First-principles data

kagome metal Bi5Ti3Cs by vdW-DF-cx, Reuss's bound, as under hydrostatic pressure => bulk modulus 24 GPa
η-carbide-type Ni2Ti4O by rev-vdW-DF2 => bulk modulus 177 GPa
rock-salt SrO [Fm-3m, cubic] by r2SCAN => bulk modulus 94 GPa [lab value: bulk modulus 91 GPa]
chalcopyrite GaCuSe2 by rev-vdW-DF2 => bulk modulus 63 GPa [lab value: bulk modulus 71 GPa (chalcopyrite)]
CaGeO3 perovskite [Pnma, orthorhombic] by SCAN => bulk modulus 194 GPa [lab value: bulk modulus 194 GPa (orthorhombic perovskite, single crystal, high-pressure single-crystal X-ray diffraction)]
hcp Cd by rev-vdW-DF2, Reuss's bound, as under hydrostatic pressure => bulk modulus 44 GPa [lab value: bulk modulus 47.7 GPa]
Ca3Cr2Si3O12 [Ia-3d] by AM05 => bulk modulus 150 GPa [lab value: bulk modulus 155 GPa (uvarovite, powder, 298 K, Birch fit with B' fixed at 5, high-pressure X-ray diffraction)]
orthorhombic W3Al2O12 by PET-OMAD, Reuss's bound at 300 K, on a structure that the potential relaxed and DFT didn't => bulk modulus 59 GPa
Mn3Al2Si3O12 [Ia-3d] by HSE06 => bulk modulus 176 GPa [lab value: bulk modulus 178.8 GPa (Brillouin scattering)]
sillenite-type Bi12GeO20 by RPBE => bulk modulus 38 GPa [lab value: bulk modulus 63 GPa (powder, synchrotron X-ray diffraction under pressure)]
galaxite (Al2MnO4) by PBE0 => bulk modulus 201 GPa [lab value: bulk modulus 200 GPa (single crystal, Brillouin scattering)]
hcp Gd [P63/mmc] by RPBE => bulk modulus 31 GPa [lab value: bulk modulus 39 GPa]
andradite (Fe2Ca3Si3O12) by PBE+D3 => bulk modulus 142 GPa [lab value: bulk modulus 159 GPa (andradite, single crystal, isothermal, static compression)]
LaNiO2 [P4/mmm] by PBE+U => bulk modulus 134 GPa
orthorhombic Cd2SiO4 [Fddd, orthorhombic] by HSE06+D3 => bulk modulus 133 GPa [lab value: bulk modulus 119.2 GPa (single crystal, 298 K, single-crystal X-ray diffraction in a diamond-anvil cell to 9.51 GPa)]
orthorhombic KCN [Pmmn, orthorhombic] by revTPSS, Reuss's bound, as under hydrostatic pressure => bulk modulus 14 GPa [lab value: KCN (cubic, Fm-3m): bulk modulus 14.3 GPa (single crystal, 298 K, derived from single-crystal elastic constants)]
cubic SrCl2 by PBE0 => bulk modulus 36 GPa [lab value: bulk modulus 34.3 GPa (195 K, from ultrasonic pulse-echo elastic constants)]
pyrochlore Ti2Y2O7 [Fd-3m, cubic] by BLYP => bulk modulus 177 GPa [lab value: bulk modulus 204 GPa (high-pressure X-ray diffraction)]
tetragonal PbBrF [P4/nmm, tetragonal] by optB88-vdW, Reuss's bound, as under hydrostatic pressure => bulk modulus 42 GPa
C [Fd-3m] by r2SCAN => bulk modulus 453 GPa [lab value: bulk modulus 442 GPa (cubic, 298 K)]
cubic Na [Im-3m, cubic] by r2SCAN+D3 => bulk modulus 8 GPa [lab value: bulk modulus 6.4 GPa (298 K)]
NASICON-type RbTi2P3O12 by PBEsol, Reuss's bound at 300 K, on the crystal relaxed again in that => bulk modulus 117 GPa [lab value: bulk modulus 104 GPa (R-3c, single crystal, high-pressure single-crystal XRD)]
Nb2AlC MAX phase [P63/mmc] by PBE => bulk modulus 174 GPa [lab value: bulk modulus 209 GPa (diamond-anvil cell X-ray diffraction)]
cubic TiEuO3 [Pm-3m, cubic] by r2SCAN => bulk modulus 195 GPa [lab value: bulk modulus 180.9 GPa (cubic perovskite, powder, 300 K, high-pressure x-ray diffraction)]